When Mg5Bi2Se2 (space group I-42d) is calculated with r²SCAN+rVV10, the bulk modulus is 42 GPa.
We ran r²SCAN+U on CoAsO4 (space group I41md) and found that its bulk modulus is 246 GPa.
We ran DFT (r2SCAN) on CsY₄Th₃As₆Te₂ (space group R3̄m) and found that its bulk modulus is 67 GPa.
When K2MgPd3S2 (space group P-3m1) is calculated with DFT (r2SCAN), the bulk modulus is 36 GPa.
We ran DFT (r2SCAN) on Mg₂GeSeBrCl₃ (space group P3m1) and found that its bulk modulus is 15 GPa.
We ran DFT (r2SCAN) on Ba₂Mo₂O₄(OH)F₇ (space group P1̄) and found that its bulk modulus is 44 GPa.
When Nb₂CuZn₂Al (space group C2/m) is calculated with DFT (r2SCAN), the bulk modulus is 163 GPa.
Experiment gives Fe2AlB2 (Cmmm) a bulk modulus of 162.4 GPa (298 K, mechanical resonance). We ran DFT (r2SCAN) on Fe₂AlB₂ (space group Pbam) and found that its bulk modulus is 246 GPa.